{"formula": "ordered Mg₃Sn₀.₅Si₀.₅O", "sg": "P4/mmm, #123", "xc": "HSE06", "remark": "doubtful: it includes the strain energy of another functional's geometry", "enthalpy of formation [eV atom⁻¹]": -1.07}
{"formula": "monoclinic Cu₂SiS₃", "case": "under +5.4% shear between [100] and [010]", "experimental value": "unstrained Cu2SiS3 (Cc): band gap 2.56 eV (powder)", "xc": "PBEsol+U", "calculated band gap [eV]": 1.72}
{"formula": "CN6O", "sg": "Pnma", "case": "at 1 GPa", "xc": "r2SCAN+D3(BJ)", "threshold energy for strong absorption (10 per micrometer) [eV]": 3.977, "spectral reflectance at 589 nm [%]": 11.89, "real refractive index (589 nm)": 2.053, "absorption index k at 589 nm": 0.000, "real refractive index (193 nm)": 2.004, "absorption index k at 193 nm": 0.461}
{"formula": "CaPb₂S₃", "sg": "P-3m1, #164", "xc": "HISS", "calculated lowest direct band-gap energy E_dir [eV]": 1.894, "harmonic average of the effective mass of holes over crystal directions [mₑ]": 0.262, "shear modulus (VRH average) [GPa]": 36.00, "polycrystalline Young's modulus (Hill) [GPa]": 90.34, "C11 [GPa]": 104.6, "C12 [GPa]": 33.17}
{"formula": "Pb₃TaTi₂O₉", "sg": "P-3m1, #164", "xc": "vdW-DF", "calculated band gap [eV]": 0.00}
{"formula": "C₇H₆P₂", "sg": "P2₁, #4", "xc": "LDA", "remark": "doubtful: it includes the strain energy of another functional's geometry", "enthalpy of formation [eV atom⁻¹]": 0.09}
{"formula": "TiRuSi", "sg": "Pnma", "case": "-1% uniaxial strain along [010]", "xc": "mBEEF", "calculated band gap [eV]": 0.00}
{"formula": "Sn₂C₁₃Si", "sg": "P3m1, #156", "xc": "r2SCAN-L", "electronic DOS in a window of about ±0.4 eV centered on the Fermi energy [states/eV per atom]": 0.140}
{"formula": "Ag₂ZnSiSe₂Te₂", "sg": "C2, #5", "case": "+1% [100] uniaxial strain", "xc": "PBEsol", "atomic volume [Å³ per atom]": 26.1}
{"formula": "Rb₂SiSb₂", "sg": "Ibam, #72", "xc": "PBEsol", "bulk elastic modulus [GPa]": 17}
{"formula": "AgPd2Zn", "sg": "P4/mmm", "case": "started as P4/mmm", "xc": "HSE06", "atomic volume [Å³ per atom]": 15.2}
{"formula": "FeIr₃Ga₂", "sg": "P4/mmm, #123", "case": "under biaxial strain of +2% in the (110) plane, other dimensions fixed", "xc": "PBEsol", "avg. NN distance rNN [Å]": 2.605, "shortest center-to-vertex distance in the Ir coordination polyhedron [Å]": 2.592, "longest Ir bond length in the first coordination shell [Å]": 2.671}